DFT results

With r2SCAN+D3(BJ), we obtain for LiNbO3-type magnesium titanate in R3c (remark: doubtful) an electron band mass of 1.92 m0.
With PET-OMat-S (machine-learned potential), we obtain for CdAg2SiSeTe3 in Cm an E_form of -0.22 eV/atom.
With DD-r2SCANH, we obtain for Zn5BeSSe5 in Pm a calculated energy gap of 3.20 eV.
With PBEsol, we obtain for half-Heusler LuNiSb in F-43m (at 8 GPa) a volume per atom of 18.4 Å³ per atom. As measured, LuNiSb (F-43m) at ambient pressure has a volume of 20.04 Å³/atom (diffraction).
Calculations on yttrium pyrogermanate (Y2Ge2O7) in C2/m with PBEsol yield a calculated energy gap of 4.03 eV.
Calculations on rock-salt tantalum carbide in Fm-3m (-0.5% (110) biaxial strain) with MS-PBEl yield a DOS within ~0.2 eV of E_F of 0.300 states/eV per atom, an average v_F of 9.874 10⁵ m/s, a strain energy per atom of 1.124 meV per atom and an average in-plane stress (tensile positive) of -3.292 GPa.
With LDA, we obtain for SnInSb in P3m1 (same cell size and shape as AuSnSb) a calculated energy gap of 0.00 eV.
With r²SCAN, we obtain for SnSiO3 in R-3 (remark: without LO-TO splitting) a highest Γ-point phonon frequency of 807 cm-1.
With mTASK, we obtain for AlGaPbSe4 in P4/nbm a calculated minimum direct energy gap of 2.538 eV.
Calculations on Al3Zn in I4/mmm with WC yield a calculated energy gap of 0.00 eV.
Calculations on LaPtAsO6 in P312 with OFR2 yield a volume per atom of 12.9 Å³ per atom.
With M06-HF, we obtain for Pb3SSe2 in P-3m1 a calculated energy gap of 5.51 eV.
Calculations on MnIn in Pm-3m with HSE06 (remark: not the ground state; without LO-TO splitting) yield a highest Γ-point phonon frequency of 144 cm-1.
With LDA, we obtain for Hg4CdMgTe6 in P3m1 a volume per atom of 33.8 Å³ per atom.
Calculations on Ga3NPAs in P3m1 (under 5 GPa) with HSE06 yield a DOS within ~0.2 eV of E_F of 0.052 states/eV per atom.
With PET-OMAD-S (machine-learned potential), we obtain for AlGa2P2As in I-4m2 a lowest zone-center optical phonon frequency (negative if imaginary) of 79.21 cm-1.